Calculated properties

InAl2GaAsBi3 (space group Pm), at 3 GPa; DFT (r2SCAN); lattice parameter along the a axis: 7.557 Å; b: 4.346 Å; c: 7.586 Å; mass density: 6.643 g/cm3; mean nearest-neighbour distance: 2.593 Å; shortest As nearest-neighbour distance: 2.484 Å
KGeSb (space group R3m); DFT (r2SCAN); lattice parameter along the a axis: 4.143 Å; c: 19.45 Å; mass density: 4.022 g/cm3; mean nearest-neighbour distance: 2.969 Å
Zn3Hg2Se4Te (space group R3m), at 2 GPa; DFT (r2SCAN); lattice parameter along the a axis: 4.157 Å; c: 51.44 Å; mass density: 6.734 g/cm3; mean nearest-neighbour distance: 2.511 Å; shortest Hg nearest-neighbour distance: 2.608 Å; longest Hg–neighbour distance in the first coordination sphere: 2.625 Å
SnInNaF6 (space group P312), -0.5% biaxial strain in the (0001) plane; hybrid DFT (HSE06); lattice parameter along the a axis: 5.819 Å; c: 5.810 Å; mass density: 3.611 g/cm3; mean nearest-neighbour distance: 2.109 Å; shortest Na nearest-neighbour distance: 2.323 Å; longest Na–neighbour distance in the first coordination sphere: 2.323 Å
Sn2ZnCdAs4 (space group I-4); DFT (r2SCAN); lattice parameter along the a axis: 5.993 Å; c: 11.94 Å; mass density: 5.539 g/cm3; mean nearest-neighbour distance: 2.537 Å; shortest Sn nearest-neighbour distance: 2.619 Å; longest Sn–neighbour distance in the first coordination sphere: 2.634 Å
SiO2 (space group P1); DFT (PBEsol); lattice parameter along the a axis: 4.930 Å; b: 7.100 Å; c: 7.108 Å; mass density: 1.936 g/cm3; mean nearest-neighbour distance: 1.620 Å; average distance from Si to its 4 nearest neighbors: 1.625 Å; vs observed: density 2.281 g/cm³ (α-tridymite, triclinic (pseudo-orthorhombic))
Mg4CdZnO6 (space group P-3m1), -2.4% uniaxial strain along [0001]; DFT (r2SCAN); lattice parameter along the a axis: 3.050 Å; c: 14.66 Å; mass density: 5.215 g/cm3; mean nearest-neighbour distance: 2.120 Å; shortest Cd nearest-neighbour distance: 2.310 Å; longest Cd–neighbour distance in the first coordination sphere: 2.310 Å
Ag2Cs3Cl2Br3 (space group I4/mmm); DFT (r2SCAN); lattice parameter along the a axis: 5.162 Å; c: 28.09 Å; mass density: 4.104 g/cm3; mean nearest-neighbour distance: 3.056 Å; average distance from Ag to its 5 nearest neighbors: 2.706 Å
γ-Ni2SiO4, +1.5% biaxial strain in the (111) plane; hybrid DFT (HSE06); lattice parameter along the a axis: 8.096 Å; mass density: 5.247 g/cm3; mean nearest-neighbour distance: 1.777 Å; shortest Si nearest-neighbour distance: 1.659 Å; longest Si–neighbour distance in the first coordination sphere: 1.662 Å; εzz (z normal to the (111) plane): -1.202 %; vs observed: unstrained Ni2SiO4 (spinel, Fd-3m): density 5.351 g/cm³ (single crystal, 298 K); unstrained Ni2SiO4 (Fd-3m): a = 8.044 Å (296 K, diffraction)
MgGeO3 ilmenite, -3% uniaxial strain along [0001]; DFT (r2SCAN); lattice parameter along the a axis: 4.969 Å; c: 13.34 Å; mass density: 5.064 g/cm3; mean nearest-neighbour distance: 1.888 Å; shortest O nearest-neighbour distance: 1.859 Å; longest O–neighbour distance in the first coordination sphere: 2.147 Å; vs observed: unstrained MgGeO3 (R-3): a = 4.937, c = 13.741 Å (298 K, X-ray powder diffraction); unstrained MgGeO3 (ilmenite, R-3): density 4.97 g/cm³
ZnCdMg2S4 (space group R3m); hybrid DFT (HSE06); lattice parameter along the a axis: 3.999 Å; c: 39.29 Å; mass density: 3.246 g/cm3; mean nearest-neighbour distance: 2.426 Å
SnCdAs2 (space group P-4m2); DFT (r2SCAN); lattice parameter along the a axis: 4.278 Å; c: 6.205 Å; mass density: 5.572 g/cm3; mean nearest-neighbour distance: 2.640 Å; vs observed: SnCdAs2 (chalcopyrite, I-42d): density 5.72 g/cm³
HgCdSTe (space group Pmm2), +0.8% biaxial strain in the (001) plane; DFT (r2SCAN); lattice parameter along the a axis: 4.472 Å; b: 4.475 Å; c: 12.10 Å; mass density: 6.484 g/cm3; mean nearest-neighbour distance: 2.674 Å; shortest Cd nearest-neighbour distance: 2.574 Å
B3NP2 (space group Imm2), +3.6% uniaxial strain along [001]; DFT (r2SCAN); lattice parameter along the a axis: 2.993 Å; b: 8.977 Å; c: 4.397 Å; mass density: 3.047 g/cm3; mean nearest-neighbour distance: 1.737 Å; shortest P nearest-neighbour distance: 1.942 Å
Au2SbTe (space group Cm); DFT (PBEsol); lattice parameter along the a axis: 7.153 Å; b: 4.151 Å; c: 6.704 Å; mass density: 11.50 g/cm3; mean nearest-neighbour distance: 2.747 Å; average distance from Te to its 3 nearest neighbors: 2.774 Å
AlInSc2N4 (space group R-3m); DFT (r2SCAN); lattice parameter along the a axis: 3.155 Å; c: 30.56 Å; mass density: 5.441 g/cm3; mean nearest-neighbour distance: 2.200 Å
PtCo2FeB2 (space group Fmm2); DFT (r2SCAN); lattice parameter along the a axis: 4.491 Å; b: 7.247 Å; c: 7.248 Å; mass density: 10.99 g/cm3; mean nearest-neighbour distance: 2.191 Å; average distance from Pt to its 15 nearest neighbors: 2.569 Å
Gd2BiO2 (space group I4/mmm), -2% biaxial strain in the (001) plane; DFT (PBEsol); lattice parameter along the a axis: 3.793 Å; c: 13.68 Å; mass density: 9.373 g/cm3; mean nearest-neighbour distance: 2.483 Å; shortest Gd nearest-neighbour distance: 2.228 Å; longest Gd–neighbour distance in the first coordination sphere: 2.228 Å; vs observed: unstrained Gd2BiO2 (I4/mmm): a = 3.918 Å (powder)
Si2N2O (space group Cmc21), -1.6% biaxial strain in the (100) plane; DFT (r2SCAN); lattice parameter along the a axis: 8.938 Å; b: 5.413 Å; c: 4.778 Å; mass density: 2.878 g/cm3; mean nearest-neighbour distance: 1.659 Å; shortest Si nearest-neighbour distance: 1.626 Å; vs observed: Si2N2O (Cmc21): a = 8.843, b = 5.473, c = 4.835 Å (diffraction, on the paper's own axes); unstrained Si2N2O (orthorhombic, Cmc21): density 2.81 g/cm³ (theoretical density)
PtCoF6 (space group R-3); hybrid DFT (HSE06); lattice parameter along the a axis: 5.145 Å; c: 13.63 Å; mass density: 5.869 g/cm3; mean nearest-neighbour distance: 1.947 Å; shortest Co nearest-neighbour distance: 2.037 Å; longest Co–neighbour distance in the first coordination sphere: 2.037 Å; vs observed: a = 5, c = 13.81 Å (diffraction), density 6.09 g/cm³ (LiSbF6 type, powder)
InAl3Sb4 (space group P3m1), +3% biaxial strain in the (11-20) plane; hybrid DFT (HSE06); lattice parameter along the a axis: 4.496 Å; c: 14.99 Å; mass density: 4.424 g/cm3; mean nearest-neighbour distance: 2.726 Å; shortest In nearest-neighbour distance: 2.796 Å; longest In–neighbour distance in the first coordination sphere: 2.896 Å
Mg2PtAg (space group P4/mmm); DFT (r2SCAN); lattice parameter along the a axis: 3.076 Å; c: 7.069 Å; mass density: 8.729 g/cm3; mean nearest-neighbour distance: 2.760 Å
AlInNi2Pt2Ti2 (space group P-4m2), at 9 GPa; DFT (r2SCAN); lattice parameter along the a axis: 4.170 Å; c: 6.447 Å; mass density: 11.04 g/cm3; mean nearest-neighbour distance: 2.589 Å; shortest Pt nearest-neighbour distance: 2.557 Å; ΔV/V: -4.404 %
YIn (space group Cmcm); DFT (PBEsol); lattice parameter along the a axis: 3.903 Å; b: 11.79 Å; c: 4.627 Å; mass density: 6.353 g/cm3; mean nearest-neighbour distance: 3.059 Å
KCsSb2SSe3 (space group P1), -0.75% biaxial strain in the (001) plane; DFT (r2SCAN); lattice parameter along the a axis: 6.875 Å; b: 6.916 Å; c: 7.148 Å; mass density: 3.890 g/cm3; mean nearest-neighbour distance: 2.748 Å; shortest Cs nearest-neighbour distance: 3.501 Å
Li2KSb (space group Amm2); DFT (PBEsol) (remark: doubtful); lattice parameter along the a axis: 6.042 Å; b: 4.723 Å
RhAsS (space group P213); DFT (r2SCAN); lattice parameter along the a axis: 5.808 Å; mass density: 7.116 g/cm3; mean nearest-neighbour distance: 2.337 Å; vs observed: RhAsS (pyrite-type derivative): density 7.22 g/cm³ (298 K, X-ray density)
Sn2S2SeTe (space group Pm); r²SCAN+D3(BJ); lattice parameter along the a axis: 6.235 Å; b: 3.826 Å; c: 6.601 Å; mass density: 5.357 g/cm3; mean nearest-neighbour distance: 2.672 Å; average distance from Sn to its 6 nearest neighbors: 2.704 Å
AgPtCa6 (space group Amm2), +0.75% uniaxial strain along [010]; DFT (r2SCAN); lattice parameter along the a axis: 9.541 Å; b: 4.200 Å; c: 12.96 Å; mass density: 3.474 g/cm3; mean nearest-neighbour distance: 3.063 Å; shortest Ag nearest-neighbour distance: 3.132 Å
ScSbO4 (space group C2/m); DFT (r2SCAN); lattice parameter along the a axis: 13.05 Å; b: 3.918 Å; c: 6.744 Å; mass density: 4.656 g/cm3; mean nearest-neighbour distance: 1.943 Å; lattice angle β of the conventional cell: 107.4 degrees
KFrBr2 (space group R-3m); DFT (r2SCAN); lattice parameter along the a axis: 4.923 Å; c: 24.83 Å; mass density: 4.033 g/cm3; mean nearest-neighbour distance: 3.442 Å; average distance from Br to its 6 nearest neighbors: 3.523 Å
RhMo2Nb2Ta (space group I4mm), at 8 GPa; DFT (r2SCAN); lattice parameter along the a axis: 4.504 Å; c: 18.84 Å; mass density: 11.49 g/cm3; mean nearest-neighbour distance: 2.722 Å; shortest Nb nearest-neighbour distance: 2.701 Å; longest Nb–neighbour distance in the first coordination sphere: 3.199 Å